formula; space group; case; method; remark; result; observed
RhRbS2; #160; cell parameters taken from CsRhS2; HSE06; -; calculated smallest direct gap 2.395 eV; -
Cu4Ni5Ir; #123; -; PBEsol; -; energy of formation 0.05 eV per atom; -
scandium sesquisulfide (Sc2S3); #70; -; PBE0; -; "onset of strong absorption (10 per μm) 3.742 eV; reflectance at 589 nm 20.40 %; refractive index at 589 nm 2.647; extinction coefficient at 589 nm 0.000; refractive index at 193 nm 2.321; extinction coefficient at 193 nm 1.652"; -
Cu2HgSiTe3S; Pc; -; PBEsol; -; energy of formation -0.15 eV per atom; -
Hf3Ga3Al2; Pmmm; on the lattice of Ti3Ga3Al2; PBEsol; -; bulk modulus 184 GPa; -
Ga3Al3Hg2Fe; #189; -; LDA; -; net moment 0.03 μB per atom; -
KCO2H; Cmcm; -2% biaxial strain in the (100) plane; AM05; -; mean electron mass 2.39 electron masses; -
Co2Ag2In3Sb3; #156; -; HSE12s; -; calculated band gap 0.00 eV; -
BiNiPt6; #123; -; PBEsol; -; energy of formation -0.01 eV per atom; -
BiGaNb6; #200; -; N12; -; energy of formation -0.13 eV per atom; -
Al3CuCo3; #160; +1.5% uniaxial deformation along [0001]; r2SCAN; doubtful; "energy relative to the unstrained cell 2.308 meV/atom; uniaxial stress, positive in tension 3.834 GPa"; -
InMn2WB4; #47; -; RPA@PBEsol; doubtful: it includes the strain energy of another functional's geometry; energy of formation -0.19 eV per atom; -
SnMo2WSe8; #156; -; r²SCAN+D3(BJ); -; bulk modulus 44 GPa; -
VTe; Cmcm; -1% biaxial strain in the (001) plane; PBEsol+U; -; net moment 0.00 μB per atom; -
MoCs2Br5I; #107; -1.5% (001) biaxial strain; PBEsol+DMFT; -; calculated band gap 0.00 eV; -
SnRh2U2; #127; +3% (001) biaxial strain; PBEsol; -; "spin polarisation near the Fermi level 60.97 %; largest spin moment on one atom 1.140 μB; energy relative to the unstrained cell 15.67 meV/atom; mean in-plane stress, positive in tension 4.262 GPa"; unstrained SnRh2U2 (P4/mbm): ordered moment 0.53 μB (for U)